First-principles data

* AlB3N2As2 (Pmm2): DFT-r2SCAN calculated smallest valence-to-conduction band gap at the same k-point 1.287 eV
* InIr$_{4}$LiO$_{8}$ (F$\bar{4}$3m): DFT (LDA) (remark: doubtful: it includes the strain energy of another functional's geometry) ΔH$_{f}$ -1.0 eV atom⁻¹
* willemite-II N$_{4}$Si$_{3}$, biaxially strained by +0.5% in the (111) plane: SevenNet-l3i5+D3(BJ) (machine-learned potential) atomic volume 10 Å^3/atom [experiment: unstrained N4Si3 (P63/m): volume = 10.42 Å³/atom (diffraction)]
* GeSi$_{5}$ (P3m1): PET-OMat-S (machine-learned potential) compression modulus 83 GPa
* BaFe2P2 (I4/mmm), at 2.5 GPa: DFT-PBEsol average DOS within approximately ±0.2 eV of the Fermi level 0.490 states/eV per atom
* HfO$_{2}$ (Pca2$_{1}$), 10 GPa: DFT-r2SCAN a-axis lattice constant 5.158 Å, b-axis lattice constant 4.947 Å, c-axis lattice parameter 4.962 Å, density ρ 11.04 g/cc, average nearest-neighbor distance ⟨d$_{NN}$⟩ 2.034 Å, shortest bond length from O to its first coordination sphere 2.007 Å [experiment: HfO2 (phase not stated) at ambient pressure: density = 10.108 g/cm³ (X-ray diffraction)]
* LaB3O6 (C2/c), -1.2% biaxial strain in the (001) plane: DFT-PBEsol atomic volume 10 Å^3/atom [experiment: unstrained LaB3O6 (C2/c): volume = 10.53 Å³/atom (diffraction)]
* Li$_{2}$NbO$_{7}$SrTa (Cmcm): DFT-PBE hole effective mass (harmonic mean over directions) 1.647 m_e
* O$_{8}$Ti$_{3}$Zr (C222), +3% [001] uniaxial strain, lateral dimensions fixed: DFT (LDA) (remark: doubtful) hole effective mass (harmonic mean over directions) 2.439 m_e
* Cu$_{2}$Ir (I4/mmm), biaxially strained by -1.5% in the (110) plane: DFT-PBEsol (remark: doubtful) lattice strain Δd/d$_{0}$ of the (110) planes 1.719 %
* Al$_{2}$AsInSb$_{2}$ (P3m1): DFT (LDA) lowest zone-center optical phonon frequency (negative if imaginary) 36.38 cm⁻¹
* Ru$_{2}$Si$_{2}$Y (I4/mmm), 4 GPa: DFT-PBEsol a-axis lattice constant 4.108 Å, c-axis lattice parameter 9.418 Å, density ρ 7.256 g/cc, average nearest-neighbor distance ⟨d$_{NN}$⟩ 2.499 Å, shortest bond length from Si to its first coordination sphere 2.343 Å, distance from silicon to the furthest atom in its first coordination sphere 2.454 Å [experiment: Ru2Si2Y (ThCr2Si2-type body-centered tetragonal, I4/mmm) at ambient pressure: a = 4.158, c = 9.546 Å (quoted experimental structure)]